When vacancy-ordered double perovskite rubidium hexachlorotellurate(IV) in Fm-3m, no. 225 is calculated with r2SCAN, the atomic volume is 30 Å^3/atom. Experimentally, Rb2TeCl6 (Fm-3m) has a volume of 29.66 Å³/atom (diffraction). When zinc telluride(110) in F-43m, no. 216 (10.9 Å film) is calculated with HSE06@PBE, the IP is 5.7 eV. Experimentally, it has an ionisation energy of 5.75 eV ((110) face). We ran r2SCAN on a tin-on-aluminum substitution (site 3 of 4) in Al2AsN in Cm, no. 8 (1 in 16) and found that its density of states N(E) averaged over approximately E_F ± 0.4 eV is 0.095 states/eV per atom. When GaGe2SbTe5 in P3m1, no. 156 is calculated with PBE, the density of states N(E) averaged over approximately E_F ± 0.4 eV is 0.340 states/eV per atom. We ran LDA on an antimony-on-tin substitution (next to 4 Sn) in ordered Sn0.5Ge0.3Si0.2 in Cm, no. 8 (1 in 15) and found that its substitution energy E_sub is 0.4 eV. When NbWSe2S2 in P3m1, no. 156 is calculated with GFN1-xTB (tight binding), the density of states N(E) averaged over approximately E_F ± 0.4 eV is 0.524 states/eV per atom. We ran PBE+D3(BJ) on CdZnAsPS6 in P1, no. 1 and found that its formation energy is -0.4 eV per atom. We ran PET-OMat-S (machine-learned potential) on Hf2CoNi3Si4 in Cm, no. 8 (remark: without LO-TO splitting) and found that its ω_max(Γ) is 505 cm⁻¹.